We ran TM on Mg2YAu2 (I4/mmm, tetragonal) and found that its density of states within about 0.2 eV of the Fermi level is 0.534 states/eV per atom.

We ran r²SCAN+D3(BJ) on Mo2Re2S5Se3 (Pm, monoclinic) and found that its density is 7.128 g/cm³, its mean distance to the nearest neighbour is 2.408 Å, its lattice constant a is 5.592 Å, its lattice constant b is 3.181 Å, its lattice constant c is 12.59 Å and its β of the conventional cell is 90.37 °.

When WZ indium(III) phosphide is calculated with DD-PBE0, the computed widest gap near the Fermi level is 1.220 eV and the computed gap between filled and empty levels is 1.220 eV. Experimentally, InP (P63mc) has a band gap of 1.42 eV (nanostructure, 300 K, photoluminescence).

When Zr2VNi3 (R-3m, rhombohedral) is calculated with r²SCAN, the density of states within about 0.4 eV of the Fermi level is 1.159 states/eV per atom.